Crystal, Symmetry, System, expt., Method, Average volume per atom [Å³ per atom]
DyBi2O4F, P4/mmm, -, -, PBE, 16.0
Sc2AlIn3N6, P1, -, -, CHGNet 0.3.0 (machine-learned potential), 14.6
fluorite-type CuAl2, Fm-3m, -, CuAl2 (I4/mcm): volume = 14.96 Å³/atom (diffraction), PBE, 16.2
GeSi5, P3m1, +2.25% biaxial strain in the (0001) plane, -, Tersoff (force field), 21.1